Calculated properties

[hybrid DFT (HSE06)] CuRb3I2 (Immm), +0.5% biaxial strain in the (001) plane (remark: without LO-TO splitting): highest-frequency Γ mode without LO–TO splitting = 71 1/cm
[DFT (r2SCAN)] AlGa4AgS8 (P-42m): me* = 0.26 m₀
[DFT (r2SCAN)] Al2ScSi2 (P-3m1) (remark: without LO-TO splitting): highest-frequency Γ mode without LO–TO splitting = 396 1/cm
[GFN1-xTB (tight binding)] Bi2MgTe4 (R-3m) (remark: without LO-TO splitting): highest-frequency Γ mode without LO–TO splitting = 241 1/cm
[DFT (r2SCAN)] Cd2Sn2As2PSb (C2): density = 5.452 g/cm3, average nearest-neighbor distance ⟨dNN⟩ = 2.604 Å, unit-cell parameter a = 13.54 Å, lattice parameter b = 6.199 Å, lattice parameter c = 6.204 Å, conventional-cell β = 116.5 °
[hybrid DFT (HSE06)] ZnNbTa (P4/nmm): calculated Eg = 0.00 eV
[HISS] SnHgCu2S2Se2 (Fmm2): V/N = 22.9 Å^3/atom
[RPA@r2SCAN] MnZn3O4 (P-43m): mixing enthalpy with respect to F-43m ZnO and F-43m MnO = 15.68 meV per atom
[hybrid DFT (HSE06)] ZnNiAuHf (F-43m) (remark: without LO-TO splitting): highest-frequency Γ mode without LO–TO splitting = 153 1/cm
[DFT (r2SCAN)] Hf2ZrCaO7 (C2), +2% biaxial strain in the (001) plane: V/N = 15.7 Å^3/atom
[MACE-MPA-0 (machine-learned potential)] AuYGe (P63mc) (remark: without LO-TO splitting): highest-frequency Γ mode without LO–TO splitting = 189 1/cm
[rMS-RPBEl] Sn3AlRu4 (Im-3m) (remark: doubtful: it includes the strain energy of another functional's geometry): mixing enthalpy with respect to Pm-3m RuAl and Pm-3m RuSn = -12.66 meV per atom
[PET-OMat-S (machine-learned potential)] Cu2Ir (C2/m): V/N = 12.9 Å^3/atom
[DFT (r2SCAN)] CsKRb2Mg4P4 (I4mm), -1% biaxial strain in the (100) plane: min. optical phonon freq. at Γ (imag. as negative) = 63.71 1/cm, relative permittivity εr (electronic contribution, averaged over directions) = 5.541, static refractive index n(0) averaged over directions = 2.354
[hybrid DFT (HSE06)] NbCrSr2O6 (C2/m), +3% uniaxial strain along [010], other dimensions held (remark: not the ground state): largest on-site spin moment = 2.567 μ_B, strain energy = 10.42 meV per atom, stress along the uniaxial loading direction (positive for tension) = 8.927 GPa
[DFT-PBEsol] CoPdO2 delafossite, +1.6% biaxial strain in the (10-10) plane, other dimensions held: min. optical phonon freq. at Γ (imag. as negative) = 156.9 1/cm
[PET-OMat-S (machine-learned potential)] Zn3CdSTe3 (Amm2): arithmetic mean of the Voigt and Reuss shear moduli = 20.44 GPa, VRH-averaged elastic modulus E = 53.26 GPa, maximum phonon frequency at Γ (simulation cell) = 249.5 1/cm, polycrystalline Poisson's ratio ν (Hill average) = 0.303, longitudinal wave speed cL in a polycrystal = 3.713 km/s, transverse acoustic velocity vT in polycrystalline form = 1.974 km/s
[LAK] Sc2BaS2Se2 (Cccm) (remark: doubtful: it includes the strain energy of another functional's geometry): E_form = -2.02 eV atom⁻¹
[DFT (r2SCAN)] 15R-SiC (R3m), +0.8% uniaxial strain along [11-20]: V/N = 10.4 Å^3/atom; vs observed: unstrained SiC (P3m1): volume 10.34 Å³/atom (diffraction)
[r2SCAN+D4] ZnK2MgH2F4 (I4/mmm): ε(0) = 9.1
[HSE12] NiAl2S4 (C2/m): largest on-site spin moment = 1.584 μ_B
[DFT (r2SCAN)] TiZrSi2O8 (I-4m2): maximum phonon frequency at Γ (simulation cell) = 1063 1/cm, mixing enthalpy with respect to I41/amd ZrSiO4 and I41/amd TiSiO4 = 23.13 meV per atom
[DFT (r2SCAN)] Zn2Be2MgSe5 (R3m): E_form = -0.95 eV atom⁻¹
[PBEsol+D3] Au2BaSiS3Se (P1): calculated direct gap Eg,dir = 1.417 eV
[DFT (r2SCAN)] Al2Ag2Mg (C2/m), +1.2% biaxial strain in the (001) plane: unit-cell parameter a = 13.41 Å, lattice parameter b = 4.508 Å, lattice parameter c = 3.001 Å, density = 5.562 g/cm3, average nearest-neighbor distance ⟨dNN⟩ = 2.738 Å, minimum first-shell coordination distance d_min of Ag = 2.674 Å
[DFT (r2SCAN)] HgCd2MgSe4 (I-42m), +1.2% biaxial strain in the (001) plane: strain energy = 1.045 meV per atom, half-trace of the in-plane stress tensor (compression negative) = 0.487 GPa
[r2SCAN+D3(BJ)-ATM] germanium dioxide (I-4m2): E_form = -1.74 eV atom⁻¹; vs observed: GeO2 (β, trigonal, P3121): formation enthalpy -555 kJ/mol
[DFT-PBEsol] TiSrF5 (C2/c) (remark: without LO-TO splitting): highest-frequency Γ mode without LO–TO splitting = 570 1/cm
[DFT (LDA)] STe2 (Fmmm): E_form = 0.10 eV atom⁻¹
[r2SCAN+SOC] Na2ScInI6 (R3): me* = 1.28 m₀
[DFT-PBEsol] Cu8Ir (I4/mmm), +1.5% uniaxial strain along [110]: V/N = 11.7 Å^3/atom
[DFT (r2SCAN)] V2CAl (R-3m): resistivity ρ at 300 K = 45.5 μΩ-cm; vs observed: V2CAl (P63/mmc): resistivity 25 μΩ cm (300 K)